Calculated properties

Crystal	Symmetry	System	Theory	Remark	Result	experimental value
Al2GaNb3N8	Pm	-	SevenNet-l3i5 (machine-learned potential)	-	volume 13.9 Å³/atom	-
SrSnO2	P21/m, No. 11	-	DFT (PBEsol)	-	shortest distance between two atoms 2.038 Å	-
CoP	Pnma, No. 62	(001) surface, 5.5 Å film	MACE-MPA-0 (machine-learned potential)	-	surface energy 1.52 J/m2	-
MgHgS2	R3m, No. 160	neutral V_S (next to 1 Hg and 3 Mg), 28-atom cell	HSEsol	-	computed widest gap near the Fermi level 2.001 eV; computed gap between filled and empty levels 2.001 eV	-
Mg5ZnO6	C2/m, No. 12	-	DFT (PBEsol)	-	lattice constant a 13.00 Å; lattice constant b 2.987 Å; lattice constant c 5.967 Å; β of the conventional cell 103.3 °	-
BN	F-43m	-	RPBE	doubtful: it includes the strain energy of another functional's geometry	formation energy -1.28 eV/atom	formation enthalpy = -1.383 eV/atom (cubic (c-BN), 298 K, fluorine combustion calorimetry)
Zn5SeTe4	I-4, No. 82	-	DFT (PBE)	-	hole mass (harmonic mean over directions) 0.198 m_e	-
Y3InP4	Pm-3m, No. 221	neutral Y_In, 32-atom cell, from the pure elements	DFT-LDA	doubtful: it includes the strain energy of another functional's geometry	formation energy -3.69 eV	-
Mg2BrCl3	C2/m	sheet, 2 layers	PBE+D3(BJ)	-	cleavage energy 0.20 J/m2	-
In3PAs2	P3m1	(11-20) surface, 8.5 Å film	PBE+D3(BJ)	-	electron affinity 3.81 eV	-
Ga3Al2As5	Cm, No. 8	-	HSE06@PBE	-	computed smallest direct gap 1.712 eV	Al0.40Ga0.60As (alloy, F-43m): band gap = 1.92 eV (film, 296 K, band-edge photoluminescence peak energy, composition by AES)
In2S3	Imm2, No. 44	-	DFT-LDA	-	volume 24.4 Å³/atom	In2S3 (R-3c): volume = 21.83 Å³/atom (diffraction)
C15 MgZn2	Fd-3m, No. 227	-	DFT (PBEsol)	-	lattice constant a 7.250 Å	-
BP	I-4m2, No. 119	neutral P_B, under +1.5% of biaxial strain in the (001) plane, 32-atom cell	DFT (PBE)	-	mean outward shift of the defect site's first shell of neighbours 0.231 Å; largest shift of a host atom 0.231 Å	-
zinc-blende GaP	-	(110) surface, 9.7 Å film	LAK	doubtful: it includes the strain energy of another functional's geometry	surface energy 0.93 J/m2	surface energy = 1.9 J/m² (zinc-blende, (110) face)
half-Heusler LiMgBi	-	neutral V_Bi, 24-atom cell	AM05	doubtful	net spin moment of the cell 0.103 μB; largest spin moment on one atom 0.003 μB	-